Computed values

HSE06 hybrid DFT predicts that erbium on the titanium site in orthorhombic barium metatitanate (1 in 8) has a theoretical widest band gap in the vicinity of the Fermi level of 1.272 eV, a theoretical E_LUMO − E_HOMO of 1.222 eV, a total spin magnetic moment of the cell of 4 μ_B and a maximum local spin moment of 3.413 μ_B. As measured, BaTiO3 (P4mm) has a band gap of 3.3 eV (n-type).
HSE06 hybrid DFT gives silicon on the phosphorus site in NaAg2PS4 in I-42m, #121 (1 in 4) (remark: doubtful: the run may have ended in a false, metastable or unconverged electronic or spin state) a theoretical widest band gap in the vicinity of the Fermi level of 2.691 eV and a theoretical E_LUMO − E_HOMO of 0.000 eV.
HISS predicts that a neutral missing tin atom in ordered Ba0.5Ca0.5SnO3 in Pmn21, #31 (40-atom cell) (remark: doubtful) has a theoretical widest band gap in the vicinity of the Fermi level of 1.449 eV.
HSE06+D3(BJ) predicts that Zr substituting for Ti in TiS3 in P21/m (1 in 8) has a theoretical widest band gap in the vicinity of the Fermi level of 1.208 eV and a theoretical E_LUMO − E_HOMO of 1.208 eV. Experimentally, undoped TiS3 (P21/m) has a band gap of 0.9 eV (77 K, photocurrent spectroscopy).
MVS predicts that SrAgCrSe3 in P21/m, #11 has a theoretical widest band gap in the vicinity of the Fermi level of 0.222 eV and a theoretical E_LUMO − E_HOMO of 0.222 eV.
HSE06 hybrid DFT predicts that a neutral aluminum-on-phosphorus antisite defect (next to 2 Al and 2 B) in ordered Ga0.5Al1.5BP3 in C2, #5 (36-atom cell) has a theoretical widest band gap in the vicinity of the Fermi level of 1.104 eV and a theoretical E_LUMO − E_HOMO of 1.104 eV.
HSE06 hybrid DFT predicts that a neutral Rb vacancy in Rb2PdSSe in Imm2 (35-atom cell) has a theoretical widest band gap in the vicinity of the Fermi level of 1.985 eV and a theoretical E_LUMO − E_HOMO of 0.000 eV.
r2SCAN meta-GGA gives SrPbTi2O6 in P-1, #2 a theoretical widest band gap in the vicinity of the Fermi level of 3.002 eV and a theoretical E_LUMO − E_HOMO of 3.002 eV. As measured, Pb0.5Sr0.5TiO3 (alloy) has an optical gap of 3.55 eV (film).